As measured, Ag5PS4Cl2 (Amm2) has a = 7.409, b = 11.143, c = 6.258 Å (diffraction, on the paper's own axes). Within PBEsol, Ag₅PS₄Cl₂ in No. 38 is found to have a lattice constant a of 7.307 Å, a lattice constant b of 11.10 Å and a lattice constant c of 6.072 Å.

Substitutional gallium on the tin site (Ga_Sn) in rocksalt tin carbide (1 in 16) was studied in PBE, where its substitution energy equals 0.09 eV.

Within LDA, the (010) ordered BiSbSe₁.₅Te₁.₅ surface in No. 12 (4.2 Å film) (remark: doubtful: it includes the strain energy of another functional's geometry) is found to have a surface energy of 0.47 J/m2.

The (001) surface of rock-salt YN in Fm-3m (22.1 Å film) was studied in r2SCAN, where its ionization potential equals 3.35 eV.